potassium tantalate (space group P4/mmm), neutral Ta-site vacancy, 30-atom simulation cell, -1% equibiaxial strain parallel to (001)
functional: DFT (PBEsol)
calculated largest energy gap near the Fermi level: 2.520 eV
calculated HOMO-LUMO gap: 0.000 eV
experiment: undoped KTaO3 (Pm-3m): band gap 3.6 eV (powder, diffuse reflectance absorption spectroscopy)

delafossite CuYO2(11-20) surface (space group R-3m), d_slab = 7.0 Å
functional: SevenNet-0 (machine-learned potential)
surface energy per unit area: 0.9 J m⁻²

VNi2, film with its surfaces parallel to the (001) planes, ≈8-Å-thick layer
functional: DFT (PBEsol)
N(E) within ~0.2 eV of EF: 1.411 states/eV per atom

ordered InP0.5As0.5 (space group Cm)
functional: HSE06@PBE
calculated Eg: 0.8 eV

Bi2SSeTe (space group R3m), sheet, 3 layers
functional: PBE+D3
remark: doubtful
ionization energy: 5.2 eV

A15 V3Al, Pb incorporated on the Al sublattice, sublattice concentration 1/8
functional: TPSS
remark: doubtful
N(E) within ~0.4 eV of EF: 1.393 states/eV per atom
near-EF spin polarization: -0.36 %
net spin magnetisation per cell: 0.385 μ_B

CuPt-ordered Ga2AsSb (space group R3m), (11-20) surface, 6.3 Å film
functional: DFT (PBEsol)
surface energy per unit area: 0.6 J m⁻²

ordered Mg0.6Zn0.4O(110) surface (space group I4/mmm), d_slab = 8.5 Å
functional: DFT (PBEsol)
surface energy per unit area: 0.9 J m⁻²

laitakarite (Bi4Se3) (space group R-3m), neutral Se-on-Bi antisite (next to 3 Bi and 3 Se), 28-atom cell, Se-rich
functional: PBE+D3(BJ)
E_form: -1.0 eV

Sc2BiO4Cl (space group P4/mmm), neutral interstitial Li atom, 32-site supercell
functional: DFT (PBEsol)
largest displacement of a host atom: 0.494 Å

LiCrSSe (space group R3m), neutral S-site vacancy, 28-site supercell
functional: DFT (PBE)
net spin magnetisation per cell: 23 μ_B
max. atomic spin moment ms: 3.071 μ_B

SnGeCSi9 (space group Cm), Co incorporated on the Si sublattice (site 6 of 9), doped with 5.56% cobalt
functional: GFN1-xTB (tight binding)
N(E) within ~0.4 eV of EF: 0.436 states/eV per atom